Calculated properties

Calculations on RhAsP in P21/c with r2SCAN yield a gap slope with pressure of 4.8 meV/GPa, a theoretical gap slope with log volume of -0.76 eV, a theoretical least direct gap slope with log volume of -0.34 eV and a hydrostatic bulk modulus of 160 GPa.
With r2SCAN, we obtain for Nb₄SnSiC₂ in P-6m2, #187 a volume of 14.9 Å³ per atom.
With r2SCAN, we obtain for Zr₆CoIn₂ in P-62m, #189 a resistivity times mean free path along worst axis of 40.6 ×10⁻¹⁶ Ω m² and a spin polarisation of current of 31 %.
With r2SCAN, we obtain for W₂FeRh₉ in P4/mmm, #123 an electrons per atom (filled shells, W 5d) of 4.7, a band centre from the Fermi level (filled shells, W 5d) of -3.68 eV, an electrons per atom (filled shells, Fe 3d) of 6.4, a band centre from the Fermi level (filled shells, Fe 3d) of -3.82 eV, an electrons per atom (filled shells, Rh 4d) of 8.2 and a band centre from the Fermi level (filled shells, Rh 4d) of -3.19 eV.
With r2SCAN+rVV10 shifted to the HSE06 gap, we obtain for RbK₃Au₂Bi₂ in Pm, #6 a theoretical onset above band gap of 0.38 eV, an onset of direct absorption at 10 per μm of 2.12 eV, a direct absorption at 589 nm of 8.3 per μm and an efficiency of an ideal solar cell 0.5 μm thick by direct absorption of 22.0 %.
With r2SCAN, we obtain for PdPtZn₆ in Fmmm, #69 a colour CIELAB (L*) of 88, a colour CIELAB (a*) of -1, a colour CIELAB (b*) of 8 and a colour CIELAB (C*) of 8.
Calculations on hexagonal La2O2S in P-3m1 with r2SCAN yield an electron mass (in the ab plane) of 1.1 m_e and an electron mass (along c) of 1.2 m_e.
With r2SCAN, we obtain for LiCa₃Si₂N₅ in C2/c, #15 a mean Bader charge (Li) of 0.88 e, a mean Bader charge (Ca) of 1.47 e, a mean Bader charge (Si) of 3.11 e and a mean Bader charge (N) of -2.30 e.
With r2SCAN+U, we obtain for BaAcMnO₄ in I4mm, #107 an interband ε2 (0.5 eV) of 4.8, an interband ε2 (0.75 eV) of 3.9, an interband ε2 (1 eV) of 3.2, an interband ε2 (1.25 eV) of 3.4, an interband ε2 (1.5 eV) of 2.0 and an interband ε2 (2 eV) of 1.6.
With r2SCAN+rVV10, we obtain for Cs₃Ca₂Br₇ in I4/mmm, #139 a distance to the next valence band of 0.00 eV.
Calculations on gadolinium polonide (GdPo) in P-6m2, #187 with r2SCAN+rVV10 yield a volume of 32.2 Å³ per atom.
With r2SCAN, we obtain for Ti2NbAuC in P4/mmm a site moments (Ti) of 0.19 μB, a site moments (Nb) of 0.19 μB, a site moments (Au) of 0.04 μB and a site moments (C) of -0.03 μB.
With r2SCAN, we obtain for TaVW₆ in P4/mmm, #123 (remark: metallic, and in good metals electrons carry most of the heat) a bulk over shear modulus of 2.28, a longitudinal sound speed of 5.12 km/s, a transverse sound speed of 2.70 km/s, a mean sound speed of 3.01 km/s, a Debye temperature of 358 K and a minimum lattice thermal conductivity of 0.93 W/(m K).
With r2SCAN, we obtain for SrLaMgTaO₆ in F-43m, #216 a quadrupole coupling size (O) of 1.74 MHz and a highest NQR line (O) of 0.504 MHz.
Calculations on Y5Rh2Ir in Pbam with r2SCAN yield a states at the Fermi level of 0.49 per eV per atom.
With r2SCAN, we obtain for MnNi₃Al₄ in P4/mmm, #123 (remark: metallic, and in good metals electrons carry most of the heat) a bulk over shear modulus of 1.72, a longitudinal sound speed of 6.52 km/s, a transverse sound speed of 3.73 km/s, a mean sound speed of 4.15 km/s, a Debye temperature of 536 K and a minimum lattice thermal conductivity of 1.5 W/(m K).
With r2SCAN, we obtain for BaBON in P2₁/c, #14 a mean Bader basin volume (Ba) of 24.2 Å³, a mean Bader basin volume (B) of 2.1 Å³, a mean Bader basin volume (O) of 16.4 Å³ and a mean Bader basin volume (N) of 16.9 Å³.
Calculations on PdVTe4 in Cm with r2SCAN+rVV10 yield a theoretical band gap with spin-orbit coupling of 0.00 eV.
Calculations on CrNiPt₂ in Pmmm, #47 with r2SCAN yield a states at Fermi level with spin-orbit coupling of 0.86 per eV per atom and a cohesive energy with spin-orbit coupling of 4.87 eV/atom.
Calculations on Ba2Ag6ZnSn in R-3m with r2SCAN yield an electrons per atom (filled shells, Ba 5p) of 6.0, a band centre from the Fermi level (filled shells, Ba 5p) of -14.49 eV, an electrons per atom (filled shells, Ag 4d) of 9.9, a band centre from the Fermi level (filled shells, Ag 4d) of -4.95 eV, an electrons per atom (filled shells, Zn 3d) of 10 and a band centre from the Fermi level (filled shells, Zn 3d) of -7.64 eV.
Calculations on Pd6SnSbTe in I4mm with r2SCAN yield a permittivity at 633 nm (ε1) of -11 and a permittivity at 633 nm (ε2) of 20.
Calculations on barium dititanate (BaTi₂O₅) in C2, #5 with r2SCAN shifted to the HSE06 gap yield a refractive index at long wavelengths of 2.15, an electronic permittivity of 4.64, a refractive index at 589 nm of 2.22, a birefringence at long wavelengths of 0.015, a birefringence at 589 nm of 0.010 and a Abbe number of 25.
Experiment gives C11H7ClO3 (P-1) a volume of 10.87 Å³/atom (290 K, diffraction). Calculations on C₁₁H₇ClO₃ in P-1, #2 with r2SCAN+rVV10 yield a volume of 10.0 Å³ per atom.
Calculations on LaPdGeSi2 in I4mm with r2SCAN yield an interband ε2 (0.5 eV) of 45, an interband ε2 (0.75 eV) of 38, an interband ε2 (1 eV) of 28, an interband ε2 (1.25 eV) of 27, an interband ε2 (1.5 eV) of 26 and an interband ε2 (2 eV) of 26.